First-principles data

CuAl2-type AgIn2, +1% uniaxial strain along [110]
functional: DFT (PBEsol)
volume: 21.8 Å³/atom
measured: unstrained AgIn2 (I4/mcm): volume 22.17 Å³/atom (diffraction)

La2Ni2Au (space group Cmmm), -1.6% biaxial strain in the (001) plane
functional: r2SCAN meta-GGA
volume: 21.1 Å³/atom

Ta4FeP (space group P4/mcc)
functional: r2SCAN meta-GGA
volume: 15.6 Å³/atom

Mg2AlNbO6 (space group Fm-3m)
functional: HSE06 hybrid DFT
volume: 10.7 Å³/atom

TaNbO4 (space group Pmn2_1)
functional: MACE-MPA-0 (machine-learned potential)
volume: 12.2 Å³/atom

Ba2MgHgAs4 (space group I-4m2)
functional: DFT (PBEsol)
volume: 25.9 Å³/atom

Ti3NbC2N2 (space group R-3m), at 12 GPa
functional: SOGGA
volume: 9.5 Å³/atom

AuAl3In2Se8 (space group P-4)
functional: HSE06 hybrid DFT
volume: 26.4 Å³/atom

HfSSe (space group P6_3mc), +1.5% uniaxial strain along [1-100]
functional: DFT-LDA
volume: 22.6 Å³/atom

HfPd2Cu (space group P4/mmm)
functional: mBEEF
volume: 15.1 Å³/atom

Ti3O (space group R32), at 4 GPa
functional: GFN1-xTB (tight binding)
volume: 13.7 Å³/atom
measured: Ti3O (P-31c) at ambient pressure: volume 13.72 Å³/atom (diffraction)

CdZnO2 (space group Pmmn)
functional: MACE-MPA-0 (machine-learned potential)
volume: 11.9 Å³/atom